First-principles data

Crystal  Space group  System  experiment  Functional  Volume [Å³ per atom]
Mo2SSe2Te  P3m1  -  -  PBE+D3(BJ)  20.1
Ru2HfSrSi2  P4mm  -  -  MACE-MPA-0 (machine-learned potential)  20.2
MgNa2Se2  Ibam  +2.4% uniaxial strain parallel to [001]  -  PBEsol+D3(BJ)  24.0
Si  I-43m  at 1.5 GPa  Si (Fd-3m) at ambient pressure: volume = 20.02 Å³/atom (298 K, diffraction)  PET-OMAD-S (machine-learned potential)  21.6
PdPt2Fe9  P4/mmm  -  -  DFT (PBE)  13.0
Li2Ca2AsSb  P4mm  -  -  PET-OMat-S (machine-learned potential)  30.4
cubic calcium stannate  -  -  volume = 12.28 Å³/atom (diffraction)  CHGNet 0.3.0 (machine-learned potential)  13.5
HgS2  Pa-3  -  -  PET-MAD-S 1.6 (machine-learned potential)  22.5
NbTaNa2O6  C2/c  -  -  MACE-MPA-0 (machine-learned potential)  14.1
Al7PAs6  Imm2  under biaxial strain of +1% in the (001) plane  -  GFN1-xTB (tight binding)  21.8
CuAu-ordered Ga2SbAs  P-4m2  under an applied pressure of 4 GPa  -  DFT (PBEsol)  24.1
AlInNAs  P3m1  -  -  PET-OMAD-S (machine-learned potential)  18.7
SnGe3Te4  C2/m  -3.6% uniaxial strain parallel to [100]  -  DFT-LDA  26.3
MgBa2Br6  P-3m1  -  -  DFT (PBE)  35.3
Zn2SSe  P-4m2  +1.5% biaxial strain in the (100) plane  -  Stillinger-Weber (force field)  21.8
rutile ruthenium dioxide  -  under biaxial strain of +1% in the (001) plane  unstrained RuO2 (P42/mnm): volume = 10.45 Å³/atom (diffraction)  DFT (PBEsol)  10.4